trigonal CdTaNbO6 (P3, No. 143) was studied in r²SCAN, where its E_form equals -2.64 eV/atom. monoclinic HgSe3 (C2, No. 5) was studied in r2SCAN+rVV10, where its E_form equals -0.09 eV/atom. trigonal Ta7Ru5 (P-3m1, No. 164) was studied in r²SCAN, where its E_form equals -0.34 eV/atom. Within r2SCAN+U, tetragonal MgWOF5 (P4, No. 75) is found to have an E_form of -3.06 eV/atom. Within rev-vdW-DF2, rhombohedral WSi2As2P2 (R3m, No. 160) is found to have an E_form of -0.17 eV/atom. Within r²SCAN, hexagonal YBeSi (P63/mmc, No. 194) is found to have an E_form of -0.71 eV/atom. As measured, RhO2 (P42/mnm) has a formation enthalpy of -245 kJ/mol (extrapolated from measurements at 850 to 1,050 K, at 298 K, from a solid-state electrochemical cell's emf). rutile rhodium(IV) oxide was studied in PBEsol, where its E_form equals -0.90 eV/atom. Within r²SCAN, rhombohedral Co11Si28 (R-3m, No. 166) is found to have an E_form of -0.32 eV/atom. Within r²SCAN, monoclinic lithium gallium oxide (Cm, No. 8) is found to have an E_form of -2.19 eV/atom. Within r²SCAN, Sr2La3Nb3O14 (C2) is found to have an E_form of -3.38 eV/atom. Within r2SCAN+rVV10, rhombohedral ScSnS3 (R-3, No. 148) is found to have an E_form of -1.29 eV/atom. Within HSE06, hexagonal platinum(IV) selenide (P63/m, No. 176) is found to have an E_form of -0.41 eV/atom.